Computed values

At the DFT-HSE06 level, neutral Hg$_{\mathrm{Cd}}$ (site 3 of 6) in Cd$_{6}$HgSe$_{7}$ (cadmium mercury selenide) (R3m, No. 160) (42-site supercell) shows a calculated widest gap near the Fermi level of 1.002 eV and a calculated gap between filled and empty levels of 1.002 eV.

At the DFT-HSE06 level, Ti$_{\mathrm{Y}}$ in hexagonal delafossite YCuO$_{2}$ (1 out of 8) (remark: doubtful) shows a calculated widest gap near the Fermi level of 2.674 eV. When undoped YCuO2 (phase not stated) is measured, the optical gap is 3.5 eV.

According to DD-r2SCANH, neutral H$_{\mathrm{i}}$ in Ba$_{2}$VPO$_{7}$ (Cm, No. 8) (33-site supercell) has a calculated widest gap near the Fermi level of 5.566 eV, a calculated gap between filled and empty levels of 5.566 eV, a net spin moment of the cell of 1 μB and a largest spin moment on one atom of 0.785 μB.

According to DFT-PBEsol, a neutral Se vacancy (site 3 of 6) in RaGa2SiSe6 (P1) (30-atom cell) has a calculated widest gap near the Fermi level of 1.865 eV and a calculated gap between filled and empty levels of 1.865 eV.

According to DFT-PBEsol, neutral O$_{\mathrm{i}}$ in tetragonal barium tungsten oxide (24-site supercell) has a calculated widest gap near the Fermi level of 3.836 eV and a calculated gap between filled and empty levels of 3.836 eV.

According to BEEF-vdW, Fe-langasite Ba$_{3}$Fe$_{3}$Si$_{2}$TaO$_{14}$ (remark: not the ground state) has a calculated widest gap near the Fermi level of 0.933 eV and a calculated gap between filled and empty levels of 0.933 eV.

According to DFT-HSE06, stannite Cu2CdSnS4 (I-42m) (remark: doubtful) has a calculated widest gap near the Fermi level of 1.110 eV. Experiment gives it a band gap of 1.38 eV (tetragonal).

According to DFT-HSE06, neutral Sn$_{\mathrm{Ge}}$ in ordered Sn$_{0.5}$Ge$_{0.5}$Se$_{2}$ (P$\bar{4}$2c, No. 112) (24-site supercell) has a calculated widest gap near the Fermi level of 1.525 eV and a calculated gap between filled and empty levels of 1.525 eV.

According to DFT-HSE06, neutral V$_{\mathrm{Tl}}$ (site 1 of 2) in Tl$_{2}$ZnI$_{4}$ (thallium zinc iodide) (P2$_{1}$, No. 4) (28-site supercell) has a calculated widest gap near the Fermi level of 3.744 eV and a calculated gap between filled and empty levels of 0.000 eV.

At the DFT-PBEsol level, Ru substituting for Ti in BaTiO3 (Amm2) (1 in 6) shows a calculated widest gap near the Fermi level of 0.867 eV and a calculated gap between filled and empty levels of 0.000 eV. In the lab, BaTiO3 (P4mm) shows a band gap of 3.3 eV (n-type).

According to DFT-r2SCAN, Cr$_{\mathrm{Fe}}$ (site 2 of 2) in iron disilicide (Cmce, No. 64) (1 out of 8) has a calculated widest gap near the Fermi level of 0.670 eV and a calculated gap between filled and empty levels of 0.203 eV. Experimentally, undoped FeSi2 (β, Cmce) has a band gap of 0.85 eV (direct, approximate).

At the DFT (LDA) level, Cs$_{2}$ZnSi (cesium zinc silicide) (Cmcm, No. 63) shows a calculated widest gap near the Fermi level of 0.653 eV and a calculated gap between filled and empty levels of 0.653 eV.

At the r2SCAN+D3(BJ) level, TiSn$_{3}$S$_{6}$Se$_{2}$ (P$\bar{3}$m1, No. 164) shows a calculated widest gap near the Fermi level of 0.545 eV and a calculated gap between filled and empty levels of 0.545 eV.

According to DFT-HSE06, As$_{\mathrm{Mo}}$ in wolframite-type magnesium molybdate (P2/c, No. 13) (1 out of 4) has a calculated widest gap near the Fermi level of 2.078 eV, a calculated gap between filled and empty levels of 1.435 eV, a net spin moment of the cell of 1 μB and a largest spin moment on one atom of 0.427 μB. As measured, MgMoO4 (C2/m) has an optical gap of 4.97 eV (the energy at which the edge's Urbach tails converge, from 100 to 500 K, by optical absorption, on a single crystal).

According to DFT-HSE06, Y$_{\mathrm{Sc}}$ in scandium orthovanadate (C2/c, No. 15) (1 out of 4) has a calculated widest gap near the Fermi level of 3.951 eV and a calculated gap between filled and empty levels of 3.951 eV. Experimentally, undoped ScVO4 (I41/amd) has an optical gap of 3.49 eV (77 K, lowest band of the luminescence excitation spectrum).

According to PBEsol0, M-carbon (C) (C2/m) has a calculated widest gap near the Fermi level of 5.413 eV and a calculated gap between filled and empty levels of 5.413 eV. Measurements on C (diamond, Fd-3m) find a band gap of 5.5 eV (300 K).

At the GW (G0W0 from r2SCAN) level, neutral Zn$_{\mathrm{Mg}}$ (site 1 of 2) in ordered Mg$_{0.25}$Cd$_{0.375}$Zn$_{0.375}$O (Pm, No. 6) (32-site supercell) shows a calculated widest gap near the Fermi level of 1.636 eV and a calculated gap between filled and empty levels of 1.636 eV.

According to B3PW91, beta-trigermanium tetranitride has a calculated widest gap near the Fermi level of 4.026 eV and a calculated gap between filled and empty levels of 4.026 eV.

According to mBEEF, neutral As$_{\mathrm{Al}}$ in Al$_{2}$AsBi (I$\bar{4}$2d, No. 122) (32-site supercell) has a calculated widest gap near the Fermi level of 0.234 eV and a calculated gap between filled and empty levels of 0.234 eV.

At the DFT-HSE06 level, Si2N2O (Cmc21) shows a calculated widest gap near the Fermi level of 6.645 eV and a calculated gap between filled and empty levels of 6.645 eV.

At the r2SCAN+rVV10 level, Mo substituting for Ga (4-fold site) in alpha-Ga4GeO8 (C2/m) (12.5% Mo) (remark: doubtful: the cells may differ in a second way, such as a distortion that only some of them made, so their differences needn't come from the stated change) shows a calculated widest gap near the Fermi level of 1.830 eV and a calculated gap between filled and empty levels of 0.000 eV.

According to DFT-HSE06, In$_{\mathrm{Ge}}$ in germanium(IV) oxide (Ama2, No. 40) (1 out of 12) has a calculated widest gap near the Fermi level of 3.007 eV, a calculated gap between filled and empty levels of 2.021 eV, a net spin moment of the cell of 1 μB and a largest spin moment on one atom of 0.806 μB. When undoped GeO2 (rutile, P42/mnm) is measured, the band gap is 4.68 eV (10 K, optical absorption).

At the MGGAC level, neutral Al$_{\mathrm{i}}$ in ordered In$_{0.4}$Ga$_{0.2}$Al$_{0.4}$As (I$\bar{4}$m2, No. 119) (50-site supercell) shows a calculated widest gap near the Fermi level of 1.570 eV and a calculated gap between filled and empty levels of 0.000 eV.

At the DFT-PBEsol level, neutral V$_{\mathrm{O}}$ (next to 2 Ge and 1 Sn) in ordered Sn$_{0.25}$Ge$_{0.5}$Si$_{0.25}$O$_{2}$ (Cmmm, No. 65) (24-site supercell) shows a calculated widest gap near the Fermi level of 2.097 eV and a calculated gap between filled and empty levels of 2.097 eV.

At the r2SCAN+rVV10 level, monoclinic tungstia (P2$_{1}$/c, No. 14) shows a calculated widest gap near the Fermi level of 2.396 eV and a calculated gap between filled and empty levels of 2.396 eV. Measurements on it find a band gap of 2.6 eV (n-type).

At the DFT-HSE06 level, neutral Ca$_{\mathrm{i}}$ in CaPdO$_{3}$ (calcium palladium oxide) (P6$_{3}$22, No. 182) (30-site supercell) shows a calculated widest gap near the Fermi level of 1.461 eV, a calculated gap between filled and empty levels of 0.000 eV, a net spin moment of the cell of 2 μB and a largest spin moment on one atom of 0.419 μB.

At the DFT-PBEsol level, neutral V$_{\mathrm{F}}$ in BaAlBO$_{3}$F$_{2}$ (P6$_{3}$/m, No. 176) (48-site supercell) shows a calculated widest gap near the Fermi level of 4.145 eV and a calculated gap between filled and empty levels of 0.993 eV. Experimentally, undoped BaAlBO3F2 (P-62c) has an optical gap of 7.52 eV (UV absorption edge).

According to DFT-HSE06, Ge$_{\mathrm{P}}$ in ordered GaP$_{0.25}$As$_{0.75}$ (P$\bar{4}$m2, No. 115) (1 out of 4) has a calculated widest gap near the Fermi level of 1.431 eV and a calculated gap between filled and empty levels of 0.000 eV. In the lab, GaP0.25As0.75 (alloy, F-43m) shows a band gap of 1.72 eV (film, photoluminescence).

At the DFT-HSE06 level, Sb$_{\mathrm{Te}}$ (site 2 of 2) in LaY$_{2}$In$_{3}$Te$_{6}$ (lanthanum yttrium indium telluride) (C2/m, No. 12) (1 out of 18) shows a calculated widest gap near the Fermi level of 0.283 eV and a calculated gap between filled and empty levels of 0.000 eV.

According to DD-r2SCANH, Hg substituting for Ag in Ag2MnF6 (C2/m) (1 in 6) (remark: doubtful) has a calculated widest gap near the Fermi level of 2.348 eV.

According to DFT-HSE06, Ru$_{\mathrm{Sr}}$ in scheelite-type strontium molybdate(VI) (1 out of 4) (remark: doubtful) has a calculated widest gap near the Fermi level of 2.551 eV.

According to DFT-HSE06, Ge$_{\mathrm{Ga}}$ in digallium trisulfide (I4$_{1}$md, No. 109) (1 out of 16) has a calculated widest gap near the Fermi level of 1.633 eV, a calculated gap between filled and empty levels of 0.991 eV, a net spin moment of the cell of 1 μB and a largest spin moment on one atom of 0.190 μB. In experiments on undoped Ga2S3 (Cc), the band gap is 3.2 eV.